rev-vdW-DF2 predicts that Cs2S3Y2 (R-3m, No. 166) has a volume of 32.0 Å³ per atom. r2SCAN meta-GGA predicts that Fe3Mn3N7Os (R3, No. 146) has a volume of 11.2 Å³ per atom. r2SCAN meta-GGA gives mullite-type Bi2Ga4O9 a volume of 13.0 Å³ per atom. Experiment gives Bi2Ga4O9 (Pbam) a volume of 11.97 Å³/atom (293 K, diffraction). HSE06 hybrid DFT gives La8Ga15SbO36 (Cm) a volume of 13.5 Å³ per atom. r2SCAN meta-GGA predicts that AsMo3O16Rb8 (P-1, No. 2) has a volume of 20.1 Å³ per atom. r2SCAN meta-GGA predicts that As7Ni7RhSSe8 (P1, No. 1) has a volume of 16.8 Å³ per atom. r²SCAN+D4 predicts that Bi2Pt5Sb4 (P-3m1, No. 164) has a volume of 22.4 Å³ per atom. r2SCAN meta-GGA gives La4RhSn4 (C2/m, No. 12) a volume of 29.5 Å³ per atom.